DFT results

At the r2SCAN+D3(BJ) level, HfSn3S8 in C2/m (biaxial ε∥ = +1.5%, (100) plane) shows a V/N of 23.3 A^3/atom.
At the SevenNet-l3i5 (machine-learned potential) level, Ga4As3N in P-43m shows a V/N of 19.9 A^3/atom.
At the DFT (r2SCAN) level, SnTe2 in Pa-3 shows a V/N of 36.6 A^3/atom.
At the DFT (PBEsol) level, Li2SrTaNbO7 in I4mm (-2% [001] uniaxial strain) shows a V/N of 11.6 A^3/atom.
At the PET-OMat-S (machine-learned potential) level, Ni4SiGe3 in R3 shows a V/N of 12.8 A^3/atom.
According to DFT (PBEsol), TiTaNbN3 in C2 has a V/N of 10.1 A^3/atom.
According to DFT (r2SCAN), TlSbO3 in R-3 has a V/N of 18.1 A^3/atom. Experimentally, TlSbO3 (P6322) has a volume of 17.40 Å³/atom (diffraction).
According to DFT (PBEsol), B2 CoAl has a V/N of 11.2 A^3/atom.
At the EAM (force field) level, MoCu5 in R-3c (biaxial ε∥ = +1.5%, (0001) plane) shows a V/N of 13.1 A^3/atom.
At the DFT (PBEsol) level, SnSi3C4 in P3m1 shows a V/N of 11.7 A^3/atom.
At the DFT (PBEsol) level, 4H-SiC in P63mc (-3% biaxial strain in the (0001) plane) shows a V/N of 9.8 A^3/atom. When unstrained SiC (R3m) is measured, the volume is 10.33 Å³/atom (diffraction).
At the DFT (PBE) level, Pb2SnTiO6 in P4mm shows a V/N of 13.8 A^3/atom.
According to rev-vdW-DF2, MnSb2F12 in P-1 has a V/N of 13.8 A^3/atom. When it is measured, the volume is 14.37 Å³/atom (diffraction).
According to MACE-MPA-0 (machine-learned potential), LaNdO3 in P3m1 has a V/N of 16.1 A^3/atom.
At the MEAM (force field) level, CoPd in C2/m (+0.5% biaxial strain in the (100) plane) shows a V/N of 13.0 A^3/atom.
At the PBE+D3(BJ) level, InGa3Se4 in P3m1 shows a V/N of 25.6 A^3/atom.